Within r²SCAN, BaSr2MgO4 [Cmmm] is found to have a mean atomic volume of 16 Å^3/atom.

PbCeV2O8 [I-4m2] was studied in r2SCAN+U+rVV10, where its mean atomic volume equals 14 Å^3/atom.

tetragonal spinel Cu$_{2}$GeO$_{4}$ was studied in r2SCAN+U, where its mean atomic volume equals 11 Å^3/atom.

Mg$_{4}$ZnS$_{5}$ [R3m] was studied in HSE06, where its mean atomic volume equals 22 Å^3/atom.

Sc$_{4}$Ag$_{2}$O [I4/mmm] (non-spin-polarized) was studied in r²SCAN, where its mean atomic volume equals 19 Å^3/atom.

SrPd$_{4}$Si [P6/mmm] was studied in r²SCAN, where its mean atomic volume equals 18 Å^3/atom.

Within r2SCAN+rVV10, Ag$_{2}$FeSnSe$_{4}$ [Pmn2$_{1}$] is found to have a mean atomic volume of 26 Å^3/atom.

CeMn2Si2 [I4/mmm] was studied in r²SCAN, where its mean atomic volume equals 18 Å^3/atom.

B20 MnSi was studied in r²SCAN, where its mean atomic volume equals 12 Å^3/atom. When it is measured, the volume is 11.84 Å³/atom (diffraction).

Cd$_{4}$OS$_{3}$ [Pmn2$_{1}$] was studied in r2SCAN+rVV10, where its mean atomic volume equals 22 Å^3/atom.

Sm$_{2}$PdO$_{4}$ [P2$_{1}$/c] was studied in r2SCANh, where its mean atomic volume equals 14 Å^3/atom.

ZrAsTe [Immm] was studied in vdW-DF-cx, where its mean atomic volume equals 22 Å^3/atom.

Within r²SCAN, InZr$_{2}$Te$_{4}$ [P2/m] is found to have a mean atomic volume of 34 Å^3/atom.

In$_{3}$GaO$_{6}$ [Ia$\bar{3}$] was studied in r²SCAN, where its mean atomic volume equals 12 Å^3/atom.

Within r²SCAN, As$_{4}$S [Pmma] is found to have a mean atomic volume of 27 Å^3/atom.

SrLa$_{2}$Sc$_{2}$O$_{7}$ [P4$_{2}$/mnm] was studied in HSE06, where its mean atomic volume equals 14 Å^3/atom.